Simulation summary

α-cristobalite GeO<sub>2</sub> (P4<sub>1</sub>2<sub>1</sub>2) | DFT (PBEsol) | low-frequency dielectric constant 5.7; vs expt.: GeO2 (P42/mnm): static permittivity = 14.5 (single crystal, in the basal plane, infrared reflectance)
hexagonal LaCl<sub>3</sub> | DFT (PBEsol) | low-frequency dielectric constant 9.2; vs expt.: static permittivity = 8.45 (hexagonal, single crystal, in the basal plane, 293 K, IR reststrahlen reflection fit)
ordered AcOBr<sub>0.75</sub>Cl<sub>0.25</sub> (I4mm) | DFT (PBEsol) | low-frequency dielectric constant 13.8
cubic spinel In<sub>2</sub>ZnO<sub>4</sub> | DFT (PBEsol) (remark: doubtful) | low-frequency dielectric constant 11.1
Ga<sub>2</sub>InSc<sub>3</sub>N<sub>6</sub> (Cm) | DFT (PBEsol) (remark: doubtful) | low-frequency dielectric constant 51.4
Ca3P2O8 (R-3m) | DFT (PBEsol) | low-frequency dielectric constant 30.9; vs expt.: Ca3P2O8 (α, P21/c): static permittivity = 9.1 (ceramic, microwave frequency, sintered 1500 C for 10 min)
Al<sub>6</sub>As<sub>5</sub>P (P31m) | DFT (PBE) | low-frequency dielectric constant 11.4
MoZrLi<sub>2</sub>O<sub>6</sub> (R3) | DFT (PBE) | low-frequency dielectric constant 36.7
Ti<sub>4</sub>N<sub>4</sub>SO (Cm) | DFT (PBE) | low-frequency dielectric constant 13.4
ordered Hf<sub>0.75</sub>Ti<sub>0.25</sub>O<sub>2</sub> (I-42m) | DFT (PBEsol) | low-frequency dielectric constant 46.6
zinc-blende GaP (F-43m) | DFT (PBE) | low-frequency dielectric constant 13.0; vs expt.: static permittivity = 11.1 (zincblende, 300 K)
ordered LiTa<sub>0.5</sub>Nb<sub>0.5</sub>O<sub>3</sub> (R3) | DFT (r2SCAN) | low-frequency dielectric constant 36.9
Li<sub>2</sub>GeTeO<sub>6</sub> (R3) | DFT (PBEsol) | low-frequency dielectric constant 10.5
ordered Hf<sub>0.5</sub>Ti<sub>0.5</sub>O<sub>2</sub> (P2/c) | DFT (PBEsol) | low-frequency dielectric constant 22.9; vs expt.: Hf0.5Ti0.5O2 (Pbcn): static permittivity = 33.3 (ceramic, quenched (high) form)
AlYO<sub>3</sub> (R-3c) | DFT (PBEsol) | low-frequency dielectric constant 56.5; vs expt.: AlYO3 (Pnma): static permittivity = 15.7 (at microwave frequency)
PtRbCsCl<sub>6</sub> (F-43m) | DFT (PBE) | low-frequency dielectric constant 6.8
ordered Mg<sub>0.5</sub>Zn<sub>0.5</sub>In<sub>2</sub>O<sub>4</sub> (F-43m) | DFT (PBEsol) | low-frequency dielectric constant 10.2
ordered Hf<sub>0.5</sub>Zr<sub>0.25</sub>Ti<sub>0.25</sub>O<sub>2</sub> (P-42m) | DFT (PBE) | low-frequency dielectric constant 32.2
ordered Sn<sub>0.5</sub>Si<sub>0.5</sub>Ge<sub>2</sub>N<sub>4</sub> (C2/m) | DFT (PBEsol) | low-frequency dielectric constant 15.9
ilmenite-type TaLiO<sub>3</sub> | DFT (PBE) | low-frequency dielectric constant 22.7; vs expt.: TaLiO3 (R3c): static permittivity = 43 (300 K, at 1 MHz)
ordered SrSe<sub>0.75</sub>S<sub>0.25</sub> (Pm-3m) | DFT-LDA | low-frequency dielectric constant 11.7
TiZrHfSiO<sub>8</sub> (I-4m2) | DFT (PBE) | low-frequency dielectric constant 18.6
Na<sub>3</sub>P<sub>2</sub>NO<sub>6</sub> (Imm2) | DFT (PBEsol) | low-frequency dielectric constant 6.7
Al<sub>2</sub>InP<sub>2</sub>As (Imm2) | DFT (PBEsol) (remark: doubtful) | low-frequency dielectric constant 12.1